DFT results

Ni3ZnN (Pm-3m) / PET-OMat-S (machine-learned potential) / atomic volume 10.6 Å^3/atom
TiNb (Cmmm) / r2SCAN+D3(BJ) / atomic volume 17.1 Å^3/atom
PdSe2 (Pa-3) / r²SCAN / atomic volume 20.2 Å^3/atom [measured: PdSe2 (Pbca): volume = 21.20 Å³/atom (diffraction)]
ScSbSe2Te (R3m) / optB88-vdW / atomic volume 27.6 Å^3/atom
high-temperature clinoenstatite (MgSiO3) (C2/c) / rigid-ion Morse (force field) / atomic volume 11.0 Å^3/atom [measured: MgSiO3 (Pbca): volume = 10.41 Å³/atom (diffraction)]
W3MoS2Se6 (P3m1), -2.4% uniaxial strain along [11-20] / PET-OMat-S+D3(BJ) (machine-learned potential) / atomic volume 19.0 Å^3/atom
PdNiSi2 (Pmn2_1) / GGA-PBE / atomic volume 13.7 Å^3/atom
LaBi3 (Pm-3m) / WC / atomic volume 30.2 Å^3/atom
LiFeP (P4/nmm), -3% uniaxial strain along [001] / r²SCAN / atomic volume 12.9 Å^3/atom
Mo3WS8 (Imm2) / MACE-MPA-0+D3(BJ) (machine-learned potential) / atomic volume 17.9 Å^3/atom
V2CN (P-3m1), -1% uniaxial strain along [0001] / GGA-PBEsol / atomic volume 8.7 Å^3/atom
Fe20Zn2AlC6 (Fm-3m) / GGA-PBE / atomic volume 10.0 Å^3/atom
MgZnGeO4 (Imma) / rigid-ion Morse (force field) / atomic volume 10.3 Å^3/atom
CuGaO2 (copper gallium oxide) (P3m1) / SevenNet-0 (machine-learned potential) / atomic volume 12.3 Å^3/atom [measured: CuGaO2 (R-3m): volume = 11.32 Å³/atom (diffraction)]
BaSrTi2O6 (BST50) (Fm-3m), at 5 GPa / rigid-ion Morse (force field) / atomic volume 12.1 Å^3/atom
SnSi3C2Ge2 (Cmm2), at 2.5 GPa / GFN1-xTB (tight binding) / atomic volume 16.0 Å^3/atom
Hg2Zn3S4Se (R3m) / GGA-PBEsol / atomic volume 22.3 Å^3/atom
PdWS3Se (P3m1), at 3 GPa / rev-vdW-DF2 / atomic volume 18.0 Å^3/atom
Si2CO6 (C2), -2% uniaxial strain along [010] / GGA-PBE / atomic volume 10.6 Å^3/atom
InGa2AlO6 (R3), +1% biaxial strain in the (0001) plane / MACE-MPA-0 (machine-learned potential) / atomic volume 10.5 Å^3/atom
MnI2 (P-3m1) / rev-vdW-DF2 (remark: not the ground state) / atomic volume 32.9 Å^3/atom
InAlSb2 (P-4m2), +1.6% uniaxial strain along [001] / PBE+D4 / atomic volume 32.0 Å^3/atom
FePd (iron palladium) (Pm-3m) / GGA-PBEsol (remark: not the ground state) / atomic volume 13.5 Å^3/atom
HfZr3Se8 (P-3m1) / GFN1-xTB (tight binding) (remark: doubtful: it relaxed to a cell whose proportions differ from the given one's by over 8%) / atomic volume 24.7 Å^3/atom
In2AlN3 (Cmc2_1), +0.75% biaxial strain in the (100) plane / GGA-PBEsol / atomic volume 13.7 Å^3/atom
Fe5Co3 (C2/m), -1.2% biaxial strain in the (001) plane / MACE-MPA-0 (machine-learned potential) / atomic volume 11.5 Å^3/atom
HfZr5N6 (C2/m), +1% uniaxial strain along [010] / CHGNet 0.3.0 (machine-learned potential) / atomic volume 12.2 Å^3/atom
Mg7SeTe6 (R-3m) / GGA-PBE / atomic volume 25.8 Å^3/atom
Mo4S7Se (Pm), -1.5% biaxial strain in the (001) plane / PBE+D3(BJ) / atomic volume 17.2 Å^3/atom
BaTaO3 (Pm-3m) / WC / atomic volume 13.5 Å^3/atom
LaNi2Zn (P6_3/mmc), +1.5% biaxial strain in the (10-10) plane / GGA-PBE / atomic volume 16.9 Å^3/atom
β-Si3N4 (P63/m), started as P63/m / AM05 / atomic volume 10.6 Å^3/atom [measured: volume = 10.39 Å³/atom (150 K, diffraction)]